1. NbSe₂Ta₂Te₄ [Cm, #8], neutral Se on the Ta site (6-fold site), supercell size: 27 atoms, reference: pure elements: optB88-vdW (remark: doubtful: it includes the strain energy of another functional's geometry) defect formation energy 2.58 eV
2. lithium antimonide Li₃Sb [Pm3̄m, #221], neutral Li on the Sb site, 32-atom simulation cell: r2SCAN meta-GGA mean outward relaxation of the nearest neighbours around the defect 0.361 Å, maximum displacement of a host atom from its unrelaxed position 0.482 Å
3. indium scandium aluminum nitride In₄ScAlN₆ [Cm, #8]: DFT (PBE) speed of sound (longitudinal, polycrystalline) 6.029 km s⁻¹, polycrystalline transverse sound velocity 3.148 km s⁻¹, θD from the mean sound velocity 427.3 K
4. Al4B4N4As3P [P-6m2]: r2SCAN+rVV10 (remark: doubtful: it includes the strain energy of another functional's geometry) formation enthalpy -0.41 eV per atom
5. tetragonal BiBrO [P4/nmm, #129]: PBE+D3(BJ) unit-cell edge length a 3.936 Å, lattice parameter c 8.110 Å, density 8.057 g/cm³, mean nearest-neighbor separation 2.620 Å, average nearest-neighbor distance around Bi (CN = 4) 2.339 Å [observed: a = 3.92, c = 8.09 Å (PbFCl type), density = 8.08 g/cm³ (288 K)]
6. Ge4STe3 [Cm]: DFT (PBEsol) calculated largest Eg near the Fermi energy 0.236 eV, calculated gap between the highest occupied and lowest unoccupied levels 0.236 eV
7. Ru2GeSi [P21], (001) surface, 4.8 Å film: DFT (PBE) workfunction 4.66 eV
8. In4PbTe3 [I4/mcm], Br substituting for Te (10-fold site), 8.33% Br: optB88-vdW calculated gap between the highest occupied and lowest unoccupied levels 0.000 eV
9. InGaSe2 [P3m1], neutral Se vacancy (site 1 of 6), 36-atom cell, from the pure elements: rev-vdW-DF2 defect formation energy 2.95 eV
10. Rh-Ni-Al compound RhNiAl₂ [P4/mmm, #123], (110)-oriented surface, 6.2 Å slab: optB88-vdW density of states within about 0.2 eV of the Fermi energy 0.506 states/eV per atom
11. tetragonal OSn, sheet, layer count 1: PBE+D3(BJ) cleavage energy 0.55 J m⁻²
12. t-O₂Zr(100) slab, 7.2 Å slab: vdW-DF-cx ionisation energy 5.98 eV
13. CSeZr₂ [R3̄m, #166], neutral Se on the C site, 28-atom simulation cell: DFT (PBE) density of states within about 0.4 eV of the Fermi energy 0.418 states/eV per atom
14. hafnium tin zirconium sulfide Hf₃SnZr₄S₁₆ [C2/m, #12]: PBE+D3(BJ) average nearest-neighbor distance around Hf (CN = 6) 2.539 Å, average nearest-neighbor distance around Sn (CN = 6) 2.580 Å
15. ordered Zn₀.₅Cd₂.₅WN₄ [P1, #1]: PET-OMat-S (machine-learned potential) arithmetic mean of the Voigt and Reuss shear moduli 39.26 GPa, Hill-averaged Young's modulus 105.6 GPa, maximum zone-centre vibrational frequency of the computational cell 860.7 cm^-1, E_mix (ref. Zn₃WN₄ and Cd₃WN₄, both Pmn21) 5.740 meV per atom, VRH Poisson's ratio 0.345, speed of sound (longitudinal, polycrystalline) 4.694 km s⁻¹
16. tantalum oxide Ta₂O₅ [Cmmm, #65], (010)-oriented surface, 19.5 Å slab: DFT (PBEsol) calculated band gap Eg 0.88 eV [observed: bulk Ta2O5 (Amm2): band gap = 4.0 eV (powder, diffuse reflectance)]
17. fluorite CaF₂, neutral Li in an interstitial position, 24-site supercell, μ_F at the F-rich limit: DFT (PBE) defect formation energy 2.81 eV
18. strontium titanium oxide Sr₂TiO₄ [Fmmm, #69], neutral vacant Sr site, (110) biaxial strain ε = -2% (indexed on the ordered crystal's axes), 35 atoms per cell, elemental reference states: DFT (PBE) defect formation energy 7.83 eV
19. Ca2NCl [P-3m1], C substituting for N, 1 in 9: SevenNet-l3i5 (machine-learned potential) ΔE_sub 3.39 eV
20. HfZr3 [P-6m2]: r2SCAN meta-GGA density of states within about 0.2 eV of the Fermi energy 0.801 states/eV per atom, average Fermi velocity 3.522 10⁵ m/s
21. lithium silver fluoride LiAgF₂ [I4̄2d, #122]: DFT (PBE) direction-averaged optical dielectric constant 2.789, n∞ (orientational average) 1.670
22. K₃RbS₄Se [R3m, #160]: HSE06@PBE calculated band gap Eg 1.78 eV
23. BiAuO3 [Ama2], (010) surface, 19.8 Å film: DFT (PBEsol) calculated band gap Eg 0.70 eV
24. potassium mercury phosphide K₄HgP₂ [R3̄m, #166], neutral vacant P site, supercell size: 28 atoms, reference: pure elements: DFT (PBE) defect formation energy 2.01 eV